Computed values

B2 ruthenium aluminide (Pm-3m, no. 221) (uniaxial strain ε = -0.8% along [110]) was studied in DFT-PBEsol, where its cell volume per atom equals 13 Å^3/atom. In experiments on unstrained RuAl (Pm-3m), the volume is 13.39 Å³/atom (diffraction).

Within GFN1-xTB (tight binding), B1 titanium carbide is found to have a cell volume per atom of 10 Å^3/atom. Experimentally, TiC (Fm-3m) has a volume of 10.13 Å³/atom (diffraction).

cubic barium fluoride (under 4 GPa) was studied in DFT-PBEsol, where its cell volume per atom equals 18 Å^3/atom. In the lab, BaF2 (Fm-3m) at ambient pressure shows a volume of 19.86 Å³/atom (diffraction).

Within DFT-r2SCAN, Ti (P6/mmm) is found to have a cell volume per atom of 17 Å^3/atom. Experimentally, Ti (P63/mmc) has a volume of 17.66 Å³/atom (diffraction).

Al3BN2P2 (P-4m2, no. 115) (uniaxial strain ε = +0.8% along [001]) was studied in DFT-r2SCAN, where its cell volume per atom equals 13 Å^3/atom.

Within DFT-PBEsol, zinc-blende ZnSe (F-43m) (+0.75% biaxial strain in the (001) plane) is found to have a cell volume per atom of 23 Å^3/atom. Measurements on unstrained ZnSe (F-43m) find a volume of 22.76 Å³/atom (diffraction).

L12 scandium trialuminide (under 5 GPa) was studied in DFT-PBEsol, where its cell volume per atom equals 16 Å^3/atom.

BAl2P3 (I-4m2, no. 119) was studied in PET-MAD-S 1.6 (machine-learned potential), where its cell volume per atom equals 17 Å^3/atom.